Calculated properties

Crystal; Space group; Case; Theory; Remark; Computed bandgap energy [eV]; lab value
tetragonal SnF2; P4_12_12; -; HSE06; -; 4.27; -
orthorhombic ordered Ga0.2Al0.8P; Imm2; (100) surface plane, 3.9 Å thick layer; HSE06@PBE; -; 3.04; -
cubic Li2O; Fm-3m; (111) surface plane, 5.3 Å thick layer; RPBE; doubtful; 3.43; bulk Li2O (Fm-3m): band gap 8.0 eV
xenotime YPO4; -; (110) surface plane, 4.9 Å thick layer; PBE0; -; 6.81; bulk YPO4 (I41/amd): optical gap 8.55 eV (powder, 7 K, exciton peak in VUV luminescence excitation spectrum)
monoclinic SnPtSe4; P2_1/m; 2D slab, 2 monolayers; HSE06@PBE; -; 1.40; -
zinc-blende CdS; F-43m; (110) surface plane, 12.6 Å thick layer; PW91; -; 1.48; bulk CdS (sphalerite, F-43m): band gap 2.4 eV
rhombohedral BiSbSeS2; R3m; -; HSE06+D3(BJ)-ATM; -; 0.62; -
orthorhombic ordered W0.5Mo0.5Te2; Pmma; 2D slab, 2 monolayers; rVV10; -; 0.96; -
InSb; -; slab cut parallel to the (110) plane, t ≈ 9 Å, outermost Sb atoms replaced with As; HSE06; -; 1.10; -
monoclinic ordered W0.4Mo0.6; C2/m; (100) surface plane, 12.8 Å thick layer; PBE; -; 0.00; -
hcp Al; P6_3/mmc; (11-20) surface plane, 21.5 Å thick layer; rSCAN; -; 0.00; bulk Al (phase not stated): band gap 0 eV (a metal, no gap)
monoclinic CsRbTeSe4; Cm; -; GW (G0W0 from PBEsol); -; 1.62; -
ilmenite-type MgSnO3; -; -; HSE06; -; 4.16; MgSnO3 (phase not stated): optical gap 3.38 eV (film, direct allowed, spray-deposited from 1:1 Mg:Sn solution, annealed at 500 C, Tauc plot)
Y6I5Cl; -; 2D slab; HSE06; -; 0.00; -
Sb4S3Se3; P2/m; sheet, 1 layer; HSE06@PBE; -; 0.98; Sb4S3Se3 (alloy, Pnma): band gap 1.33 eV (nanostructure, optical absorption)
monoclinic Hf2ZrS2Se4; Cm; 2D slab, 2 monolayers; optB88-vdW; -; 0.76; -